crystal & symmetry & measured & theory & formation energy [eV atom⁻¹] \\
\hline
CsCl-type LaAg & No. 221 & - & BEEF-vdW, with its ensemble's spread & -0.3 \\
β-brass (CuZn) & No. 221 & formation enthalpy = -23.9 kJ/mol & r²SCAN & -0.1 \\
monoclinic AuTeI & No. 14 & - & r²SCAN & -0.2 \\
C15 LaRh$_{2}$ & - & - & PBE+D3 & -0.7 \\